## Co3 Lu1 [R3̄m, no. 166]
BEEF-vdW results
unit-cell parameter a: 4.968 Å
c lattice constant: 24.157 Å
expt.: a = 4.955, c = 24.101 Å (PuNi3 type, X-ray diffraction)

## Cu2 Rb2 S4 Ti1 [P4₂/mcm, no. 132]
LAK results
cell volume per atom: 23.8 A^3/atom
expt.: volume = 22.95 Å³/atom (153 K, diffraction)

## chalcopyrite MnGeP₂
LAK results
cell volume per atom: 21.7 A^3/atom

## scheelite-type SrMoO4 [I41/a]
RPBE results
remark: the highest of several in any direction
Γ-point LO phonon wavenumber: 871 cm⁻¹